First-principles data

| Compound | Space group | System | Theory | Result | measured |
|---|---|---|---|---|---|
| orthorhombic Al2 Nb1 O8 V1 | Pmma | +1.2% biaxial strain in the (001) plane | hybrid DFT (HSE06) | calculated energy gap 4.60 eV | - |
| MoGaOF2 | P4/mmm | - | SevenNet-l3i5 (machine-learned potential) | elastic tensor component C11 148.8 GPa; elastic tensor component C12 32.77 GPa; elastic tensor component C13 64.30 GPa; elastic tensor component C33 255.5 GPa; elastic tensor component C44 13.33 GPa | - |
| BiTaS4 | C2/m | - | LAK | calculated energy gap 0.00 eV | - |
| Ni3Fe | Pmmn | -1% biaxial strain in the (001) plane | SevenNet-0 (machine-learned potential) | volume per atom 10.9 Å3/atom | unstrained Ni3Fe (Pm-3m): volume = 11.14 Å³/atom (diffraction) |
| Ga6AlAs6Sb | R3m | -3% biaxial strain in the (11-20) plane | DFT (r2SCAN) | unit-cell edge length c 67.48 Å; D_calc 5.328 g/cm3; mean nearest-neighbor separation 2.416 Å; minimum first-shell distance around Ga 2.396 Å; longest Ga–X distance (X = first-shell neighbor) 2.584 Å; out-of-plane strain normal to (11-20) 1.868 % | - |
| KSnAs | P63mc | -1% biaxial strain in the (10-10) plane | DFT (r2SCAN) | volume per atom 31.2 Å3/atom | unstrained KSnAs (P63mc): volume = 31.13 Å³/atom (diffraction) |
| tetragonal Hf1 Mn2 Ni9 | I4/mmm | I4/mmm order with 56% unlike pairs | DFT (PBEsol) | net spin moment 0.71 μ_B/atom | - |
| orthorhombic Cd5 S1 Te4 | Imm2 | - | PET-OMat-S+D3(BJ) (machine-learned potential) | formation energy -0.41 eV/atom | - |